Simulation summary

| Compound | Symmetry | Case | Method | Remark | Result | experiment |
|---|---|---|---|---|---|---|
| AlNbO4 | P-4m2 | - | DFT-LDA | - | calculated band-gap energy 2.25 eV | - |
| ZrMnFe | Cm | - | GGA-PBE | - | formation energy per atom -0.21 eV/atom | - |
| NiZnGa₂ | P-3m1 | - | optB86b-vdW | - | mean atomic volume 16.0 Å^3/atom | - |
| LiSbS₂ | P4/mmm | - | GGA-PBEsol | - | density 4.117 g cm⁻³; nearest-neighbor distance averaged over all atoms 2.623 angstrom; unit-cell parameter a 3.850 angstrom; c-axis lattice parameter 5.247 angstrom; shortest Li–X distance (X any atom) 2.623 angstrom | - |
| SnSi7C8 | P3m1 | - | GFN1-xTB (tight binding) | - | orientationally averaged effective hole mass (harmonic average) 1.723 m_e | - |
| lonsdaleite (C) | P63/mmc | -2% biaxial strain in the (0001) plane | SCC-DFTB (tight binding) | - | mean atomic volume 5.4 Å^3/atom | unstrained C (P63/mmc): volume = 5.56 Å³/atom (diffraction) |
| ReSeTe | P-6m2 | - | PBE+D3(BJ) | - | mean atomic volume 21.7 Å^3/atom | - |
| KYAg₁₀ | P6/mmm | - | GGA-PBEsol | - | unit-cell parameter a 5.528 angstrom; c-axis lattice parameter 9.164 angstrom; density 8.263 g cm⁻³; nearest-neighbor distance averaged over all atoms 2.844 angstrom; shortest K nearest-neighbour distance 3.191 angstrom; first-shell K bond distance (max.) 3.604 angstrom | - |
| Cs2PdBr3Cl | Amm2 | - | GGA-PBEsol | - | orientationally averaged effective hole mass (harmonic average) 3.277 m_e; modulus of rigidity (Hill average) 5.99 GPa; Young's modulus (Voigt–Reuss–Hill average) 15.00 GPa; Poisson's ratio from the Hill-averaged bulk and shear moduli 0.252; longitudinal sound velocity vl (polycrystalline) 2.153 km s⁻¹ | - |
| Cs2VOF5 | Cmcm | - | PBE+U | - | unit-cell parameter a 9.207 angstrom; unit-cell edge length b 9.356 angstrom; c-axis lattice parameter 9.042 angstrom | - |
| Co2CuAl5 | Pm | - | GGA-PBEsol | - | formation energy per atom -0.27 eV/atom | - |
| W2MoSi6 | C222 | at 5 GPa | GGA-PBEsol | without LO-TO splitting | highest phonon wavenumber at q = 0 (without LO–TO splitting) 435 cm⁻¹ | - |
| CoNi₃O₄ | Cmmm | uniaxially strained by +3% along [001] | rigid-ion Morse (force field) | - | mean atomic volume 9.4 Å^3/atom | - |
| Mo₂Ru₃ | P-3m1 | at 2.5 GPa | GGA-PBEsol | - | N(E) within ~0.2 eV of EF 0.972 states/eV per atom | - |
| Fe3PtNi8 | Pmmm | -3% biaxial strain in the (100) plane | PET-OMat-S (machine-learned potential) | - | total energy per atom referenced to zero strain 17.20 meV per atom; mean in-plane stress σ∥ (positive = tensile) -8.200 GPa | - |
| Sc2SiO5 | Cmc21 | - | GGA-PBE | - | mean atomic volume 11.7 Å^3/atom | - |
| Zr₂WHfSi₄ | Pm | - | GGA-PBEsol | - | N(E) within ~0.2 eV of EF 0.504 states/eV per atom | - |
| Rb₂TiF₆ | P-3m1 | - | GGA-PBE | - | mean atomic volume 17.3 Å^3/atom | - |
| ScSi2TaO8 | I-4 | - | RPBE | doubtful: it includes the strain energy of another functional's geometry | formation energy per atom -2.75 eV/atom | - |
| CoRh | P4/mmm | at 12 GPa | GGA-PBE | - | unit-cell parameter a 2.621 angstrom; c-axis lattice parameter 10.52 angstrom; density 11.16 g cm⁻³; nearest-neighbor distance averaged over all atoms 2.504 angstrom; shortest Rh nearest-neighbour distance 2.569 angstrom; first-shell Rh bond distance (max.) 2.669 angstrom | - |
| HfAgGe | P-62m | at 2 GPa | AM05 | - | N(E) within ~0.2 eV of EF 0.618 states/eV per atom | - |
| MnGa2O4 | Fd-3m | - | PBE+U | - | unit-cell parameter a 8.583 angstrom | a = 8.451 Å (powder diffraction) |
| FeCoSn₂ | P2/m | - | MACE-MPA-0 (machine-learned potential) | - | formation energy per atom -0.05 eV/atom | - |
| NbSiC₂ | P3m1 | - | PET-OMat-S (machine-learned potential) | - | modulus of rigidity (Hill average) 75.61 GPa; Young's modulus (Voigt–Reuss–Hill average) 199.6 GPa; elastic stiffness constant C11 332.7 GPa; elastic stiffness constant C12 126.0 GPa; elastic stiffness constant C13 86.68 GPa; elastic stiffness constant C33 396.9 GPa | - |
| GaAl₃As₃Sb | Cm | under +1.5% shear between [001] and [010] | DFT-LDA | - | nearest-neighbor distance averaged over all atoms 2.457 angstrom; shortest As nearest-neighbour distance 2.420 angstrom; first-shell As bond distance (max.) 2.482 angstrom | - |
| MnBr₂ | C2/m | under biaxial strain of +1.6% in the (001) plane | rVV10 | - | maximum site-projected spin moment 4.397 μB; total energy per atom referenced to zero strain 2.763 meV per atom; mean in-plane stress σ∥ (positive = tensile) 1.007 GPa | unstrained MnBr2 (trigonal, P-3m1): ordered moment = 5 μB (for Mn, 1.35 K) |
| LuTaO₄ | P-4m2 | - | GGA-PBE | - | orientationally averaged effective hole mass (harmonic average) 1.525 m_e | - |
| TiGe3O8 | Cmmm | - | GGA-PBEsol | - | ε(0) 24.5 | - |
| CaSnF2I2 | - | sheet | HSE06 hybrid DFT | doubtful: the step to a band edge, which was taken from another method's bands, may not hold here | calculated band-gap energy 3.42 eV | - |
| InGaN₂ | P3m1 | under biaxial strain of +0.75% in the (0001) plane | GFN1-xTB (tight binding) | without LO-TO splitting | highest phonon wavenumber at q = 0 (without LO–TO splitting) 462 cm⁻¹ | - |
| CaCu5-type LaCu₅ | P6/mmm | - | GGA-PBEsol | - | N(E) within ~0.2 eV of EF 0.676 states/eV per atom | - |
| Sn₅Ge₃O₈ | Cm | at 1 GPa | rev-vdW-DF2 | - | mean atomic volume 16.2 Å^3/atom | - |